Simulation summary

In the lab, SrTiO3 (I4/mcm) shows a = 5.511, c = 7.796 Å (diffraction). tetragonal SrTiO3 [I4/mcm] was studied in r²SCAN, where its cell length a equals 5.528 Å and its lattice parameter c equals 7.839 Å.
Within r2SCAN+D3(BJ), Au at the Hg position (Au_{Hg}) in cinnabar (HgS) (1 out of 12) is found to have a cell length a of 4.109 Å, a lattice parameter c of 9.536 Å, an average of the 2 shortest interatomic distances from the doping site of 2.352 Å and an atomic volume change ΔΩ/Ω_0 of -3.198 %.
Ni12PtFe2Mn [I4/mmm] was studied in r²SCAN, where its cell length a equals 5.040 Å and its lattice parameter c equals 14.13 Å.
Within r²SCAN, Mn at the Mo position (Mn_{Mo}) in Al5Mo [P6_322] (25% Mn-doped) is found to have a cell length a of 4.848 Å, a lattice parameter c of 8.776 Å, an average of the 12 shortest interatomic distances from the doping site of 2.728 Å and an atomic volume change ΔΩ/Ω_0 of -1.663 %.